Ta$_{2}$Fe$_{4}$GaAl (P4/mmm, #123) | hybrid DFT (HSE06) | theoretical E$_{g}$ 1.7 eV
CuScS$_{2}$ (Pnma, #62) | r2SCANh | theoretical E$_{g}$ 2.1 eV [measured: CuScS2 (P3m1): band gap = 1.8 eV (optical absorption)]
YNb$_{3}$O$_{6}$ (Cm, #8) | hybrid DFT (HSE06) | theoretical E$_{g}$ 1.1 eV
Tl$_{4}$Ge$_{8}$S$_{3}$ (R$\bar{3}$m, #166) | hybrid DFT (HSE06) | theoretical E$_{g}$ 0.6 eV
platinum diselenide (R$\bar{3}$m, #166) | DD-r2SCANH with spin-orbit coupling | theoretical E$_{g}$ 0.8 eV [measured: PtSe2 (1T, P-3m1): band gap = 0.62 eV (film, bilayer, scanning tunneling spectroscopy)]
KNa$_{5}$(PO$_{4}$)$_{2}$ (P2$_{1}$, #4) | hybrid DFT (HSE06) | theoretical E$_{g}$ 5.8 eV
Y3AlN (Pm-3m) | DFT (r2SCAN) | theoretical E$_{g}$ 0.0 eV
Hg$_{2}$AsF$_{6}$ (P321, #150) | hybrid DFT (HSE06) | theoretical E$_{g}$ 2.4 eV
antimony pentasulfide (P2$_{1}$2$_{1}$2, #18) | DD-RSH-CAM with spin-orbit coupling | theoretical E$_{g}$ 2.7 eV
aluminum titanate (Pnnm, #58) | hybrid DFT (HSE06) | theoretical E$_{g}$ 4.1 eV
KAlTe$_{2}$ (I$\bar{4}$2d, #122) | hybrid DFT (HSE06) | theoretical E$_{g}$ 2.9 eV
LaGdAl2O6 (R32) | hybrid DFT (HSE06) | theoretical E$_{g}$ 5.9 eV